First-principles data

## Sc$_4$Pt$_2$Ag (R$\bar{3}$m)
PBEsol results
volume: 20 Å³/atom

## TaCu2Co3Al3 (Amm2)
EAM (force field) results
remark: doubtful: it relaxed to a cell whose proportions differ from the given one's by over 8%
volume: 14 Å³/atom

## Mg2NiO4 (Cmmm)
BEEF-vdW results
volume: 10 Å³/atom

## Ag$_7$Cu (P4/mmm)
EAM (force field) results
volume: 16 Å³/atom

## Sr4Mg3Al (P4/mmm)
SevenNet-0 (machine-learned potential) results
volume: 35 Å³/atom

## YLuCl$_2$Br$_4$ (C2)
r2SCAN+D3(BJ) results
volume: 33 Å³/atom

## Ca$_3$Cu$_2$O$_5$ (Immm)
r2SCAN results
volume: 12 Å³/atom

## Pb$_3$P$_2$Se$_6$ (P$\bar{3}$)
PBEsol results
volume: 28 Å³/atom

## V4C2PS (P-6m2)
r2SCAN results
volume: 11 Å³/atom

## Lu$_4$Hf$_3$O$_{12}$ (P$\bar{1}$)
r2SCAN+D3(BJ)-ATM results
volume: 13 Å³/atom

## Sr7CaNi2S12 (R32)
HSE06 results
volume: 23 Å³/atom

## Ti3MnCo4 (Im-3m)
r2SCAN results
volume: 13 Å³/atom

## NiSnBi (R-3m)
PBEsol results
volume: 22 Å³/atom

## Y$_3$Sb$_2$S (P$\bar{3}$m1)
r2SCAN results
volume: 27 Å³/atom

## La$_6$C$_2$N (C2/m)
PBEsol results
volume: 26 Å³/atom

## Ti$_2$TaNbC$_4$ (P4mm)
PBEsol results
volume: 10 Å³/atom

## Na$_6$CrFeSi$_2$C$_2$O$_{14}$ (Pm)
r2SCAN+rVV10 results
remark: not the ground state
volume: 11 Å³/atom

## SrMg$_4$ (I4/m)
r2SCAN results
volume: 28 Å³/atom
experimental value: SrMg4 (P63/mmc): volume 30.15 Å³/atom (diffraction)

## Cu5NiSb2 (I4/mmm)
PBEsol results
volume: 14 Å³/atom

## AcCuF$_6$ (R$\bar{3}$m)
PBEsol results
volume: 13 Å³/atom

## TaNb5In2 (I4/mmm)
HSE06 results
volume: 19 Å³/atom

## MgZn$_3$SSe$_3$ (P3m1)
HSE06 results
volume: 23 Å³/atom

## kotulskite (palladium monotelluride) (P6$_3$/mmc)
r2SCAN results
volume: 22 Å³/atom
experimental value: volume 21.17 Å³/atom (diffraction)

## Cu2HPS4 (P1)
r2SCAN results
volume: 17 Å³/atom

## CrMnRuSb (F$\bar{4}$3m)
PBEsol results
remark: doubtful
volume: 14 Å³/atom

## Pb$_2$SnMgS$_4$ (P$\bar{1}$)
PBEsol results
volume: 23 Å³/atom

## PdNi$_2$B (Cmcm)
r2SCAN results
volume: 10 Å³/atom

## TaNb$_2$Mo$_5$ (I4/mmm)
r2SCAN+SOC results
volume: 16 Å³/atom

## Ba$_3$Hf$_3$As$_2$P$_4$ (P$\bar{1}$)
PBEsol results
volume: 24 Å³/atom

## Np$_2$SO (P4/mmm)
r2SCAN results
volume: 19 Å³/atom

## Ag7Cu3 (P4/mmm)
EAM (force field) results
volume: 15 Å³/atom

## Na$_3$Li$_3$ZnNi$_2$O$_6$ (P31m)
PBEsol results
volume: 11 Å³/atom